Calculated properties

Q: What does DFT-LDA give for ZnMgSSe in P3m1, trigonal?
A: The mean atomic volume is 22 Å³ per atom.

Task: estimate the DFT-LDA result for AlCuAg in P3m1, trigonal.
Answer: mean atomic volume 14 Å³ per atom

Task: estimate the PBEsol+D3(BJ) result for 1T-tin disulfide (at 1.5 GPa).
Answer: mean atomic volume 20 Å³ per atom

In the lab, unstrained PbSe (Fm-3m) shows a volume of 28.71 Å³/atom (diffraction).
Q: What does GFN1-xTB (tight binding) give for rock-salt lead selenide in Fm3̄m, cubic (+0.75% biaxial strain in the (001) plane)?
A: The mean atomic volume is 26 Å³ per atom.

In experiments on unstrained Al (Fm-3m), the volume is 16.41 Å³/atom (diffraction).
Task: estimate the vdW-DF result for Al (aluminum) in Fm3̄m, cubic (+2% uniaxial strain along [001]).
Answer: mean atomic volume 17 Å³ per atom

Q: What does PET-OMAD-S (machine-learned potential) give for Cu₂ICl in P4̄m2, tetragonal?
A: The mean atomic volume is 22 Å³ per atom.

When PtLi (P-6m2) is measured, the volume is 13.62 Å³/atom (diffraction).
Task: estimate the PET-OMat-S (machine-learned potential) result for PtLi in P6̄m2, hexagonal.
Answer: mean atomic volume 14 Å³ per atom

Task: estimate the PET-MAD-S 1.6 (machine-learned potential) result for LiPGeO₄ in I4̄, tetragonal.
Answer: mean atomic volume 14 Å³ per atom

When TaN (P63/mmc) is measured, the volume is 9.89 Å³/atom (diffraction).
Task: estimate the PET-OMAD-S (machine-learned potential) result for TaN (tantalum nitride) in P6₃/mmc, hexagonal.
Answer: mean atomic volume 10 Å³ per atom

As measured, CuLaO2 (R-3m) has a volume of 18.10 Å³/atom (diffraction).
Q: What does PET-OMAD-S (machine-learned potential) give for 3R-CuLaO₂?
A: The mean atomic volume is 18 Å³ per atom.

Task: estimate the DFT-LDA result for SnPb₂S₃ in I4/mmm, tetragonal.
Answer: mean atomic volume 25 Å³ per atom

In experiments on SiC (P63mc), the volume is 10.36 Å³/atom (6-layer polytype, diffraction).
Q: What does EDIP (force field) give for moissanite-6H (silicon carbide)?
A: The mean atomic volume is 10 Å³ per atom.